Q: What does PBEsol give for MgZnCd3In3 (space group P1)?
A: The density is 7.396 g/cm³, the mean distance to the nearest neighbour is 3.028 Å, the lattice constant a is 5.524 Å, the lattice constant b is 8.111 Å, the lattice constant c is 8.278 Å and the mean distance from Mg to its 12 nearest neighbours is 3.147 Å.

Q: What does PBEsol give for TaNb3N4O4 (space group P1)?
A: The density is 7.600 g/cm³, the mean distance to the nearest neighbour is 2.009 Å, the lattice constant a is 4.953 Å, the lattice constant b is 5.021 Å, the lattice constant c is 5.170 Å and the mean distance from Ta to its 7 nearest neighbours is 2.085 Å.

Q: What does PBEsol give for cubic Al4PN3 (space group #215)?
A: The density is 2.975 g/cm³, the mean distance to the nearest neighbour is 1.992 Å, the lattice constant a is 4.657 Å, the mean distance from N to its 4 nearest neighbours is 1.963 Å and the mean distance from P to its 4 nearest neighbours is 2.200 Å.

Q: What does PBE give for orthorhombic Ni2Ru2CoSi10 (space group #44)?
A: The density is 5.235 g/cm³, the mean distance to the nearest neighbour is 2.352 Å, the lattice constant a is 3.827 Å, the lattice constant b is 5.620 Å, the lattice constant c is 19.45 Å and the mean distance from Co to its 8 nearest neighbours is 2.329 Å.

Q: What does r²SCAN give for tetragonal WK2Br5Cl (space group #107)?
A: The density is 4.247 g/cm³, the mean distance to the nearest neighbour is 2.732 Å, the lattice constant a is 7.376 Å, the lattice constant c is 10.02 Å, the mean distance from Cl to its nearest neighbour is 2.356 Å and the mean distance from Br to its nearest neighbour is 2.528 Å.

Q: What does PBE give for LaLuSc2Al4O12 (space group C2/m)?
A: The density is 5.057 g/cm³, the mean distance to the nearest neighbour is 1.929 Å, the lattice constant a is 23.81 Å, the lattice constant b is 3.383 Å, the lattice constant c is 5.922 Å and the β of the conventional cell is 104.3 °.

Q: What does PBEsol give for HfTiSnSiO8 (space group I-4m2)?
A: The density is 6.136 g/cm³, the mean distance to the nearest neighbour is 1.819 Å, the lattice constant a is 6.491 Å, the lattice constant c is 6.436 Å, the mean distance from Hf to its 4 nearest neighbours is 2.094 Å and the mean distance from Ti to its 4 nearest neighbours is 1.922 Å.

Q: What does PBE give for rhombohedral Ca2SiCO6 (space group #155)?
A: The density is 2.644 g/cm³, the mean distance to the nearest neighbour is 1.622 Å, the lattice constant a is 5.264 Å, the lattice constant c is 16.98 Å, the mean distance from C to its 3 nearest neighbours is 1.305 Å and the mean distance from Si to its 3 nearest neighbours is 1.580 Å.

Task: estimate the PBE result for Na4MgTe2BrCl (space group I4mm).
Answer: density 3.279 g/cm³, mean distance to the nearest neighbour 2.813 Å, lattice constant a 5.888 Å, mean distance from Cl to its 6 nearest neighbours 2.871 Å and mean distance from Br to its 6 nearest neighbours 3.035 Å

Q: What does r²SCAN give for TiCrTa2O8 (space group Imm2)?
A: The density is 7.368 g/cm³, the mean distance to the nearest neighbour is 1.970 Å, the lattice constant a is 6.619 Å, the lattice constant b is 6.644 Å, the lattice constant c is 6.045 Å and the mean distance from Cr to its 6 nearest neighbours is 2.000 Å.

Q: What does PBEsol give for tetragonal ordered GaSb0.5P0.5 (space group #115)?
A: The density is 5.041 g/cm³, the mean distance to the nearest neighbour is 2.459 Å, the mean distance from Sb to its 4 nearest neighbours is 2.593 Å and the mean distance from P to its 4 nearest neighbours is 2.414 Å.

Task: estimate the PBEsol result for trigonal TiHf2Pb3O9 (space group #156).
Answer: density 9.643 g/cm³, mean distance to the nearest neighbour 2.077 Å, lattice constant a 5.724 Å, lattice constant c 7.104 Å and mean distance from Hf to its 6 nearest neighbours 2.072 Å

Q: What does PBEsol give for Na3SbO4 (space group P2/c)?
A: The density is 4.293 g/cm³, the mean distance to the nearest neighbour is 2.113 Å, the lattice constant a is 5.809 Å, the lattice constant b is 6.602 Å, the lattice constant c is 5.452 Å and the β of the conventional cell is 109.5 °.
In the lab, it shows a = 5.795, b = 6.595, c = 5.418 Å (diffraction, on the paper's own axes).

Q: What does PBEsol give for tetragonal SnHfSiGeO8 (space group #119)?
A: The density is 6.553 g/cm³, the mean distance to the nearest neighbour is 1.762 Å, the lattice constant a is 6.567 Å, the lattice constant c is 6.181 Å, the mean distance from Si to its 4 nearest neighbours is 1.642 Å and the mean distance from Ge to its 4 nearest neighbours is 1.750 Å.

Q: What does PBE give for cubic ordered AlSb0.25As0.75 (space group #215)?
A: The density is 3.753 g/cm³, the mean distance to the nearest neighbour is 2.523 Å, the lattice constant a is 5.859 Å, the mean distance from Sb to its 4 nearest neighbours is 2.629 Å and the mean distance from As to its 4 nearest neighbours is 2.508 Å.

Q: What does PBEsol give for α-cristobalite germanium(IV) oxide (space group #92)?
A: The density is 3.893 g/cm³, the mean distance to the nearest neighbour is 1.754 Å, the lattice constant a is 4.983 Å, the lattice constant c is 7.190 Å and the mean distance from Ge to its 4 nearest neighbours is 1.756 Å.
As measured, it has a = 4.99, c = 7.06 Å (α-cristobalite type). As measured, GeO2 (tetragonal, P42/mnm) has a density of 6.3 g/cm³.